FeZrGe₂ in Pbam / r2SCAN / volume: 15.9 Å³/atom
double perovskite TaAlSr₂O₆ / MS2 / volume: 11.7 Å³/atom
SnGe2Si in Pc / r2SCAN / volume: 24.6 Å³/atom
Sc4C2SBr in R-3m / r2SCAN / volume: 16.2 Å³/atom
ZrPtGe in F-43m / r2SCAN / volume: 19.6 Å³/atom; vs experiment: ZrPtGe (Pnma): volume = 16.91 Å³/atom (295 K, diffraction)
CsNb5W4Si18N36 in Cm / r2SCAN / volume: 13.6 Å³/atom
alpha-ThSi₂ / r2SCAN / volume: 20.5 Å³/atom; vs experiment: volume = 20.35 Å³/atom (diffraction)
TlGaSe2 in I4/mcm / r2SCAN / volume: 26.5 Å³/atom; vs experiment: volume = 26.01 Å³/atom (diffraction)
La3CBi in Cmmm / r2SCAN / volume: 28.8 Å³/atom
Na₅TlC₁₂(BH₄)₂ in P-3m1 / r2SCAN / volume: 11.6 Å³/atom
Th₂As₃S in P2₁/m / r2SCAN / volume: 23.4 Å³/atom
CsMg₂B₅F₂₀ in P-1 / r2SCAN / volume: 15.8 Å³/atom
Al₂Ti in C2/m / PBEsol / volume: 15.6 Å³/atom; vs experiment: Al2Ti (Cmmm): volume = 16.09 Å³/atom (diffraction)
Zr₂Sc₁₄Mg₇Te₂₈Se₄ in Cmm2 / r2SCAN+rVV10 / volume: 30.6 Å³/atom
Sr2IrSbO6 in P21/c / r2SCAN / volume: 12.7 Å³/atom
Ba₃SiO₅ in I4/mcm / r2SCAN / volume: 16.7 Å³/atom; vs experiment: volume = 16.62 Å³/atom (diffraction)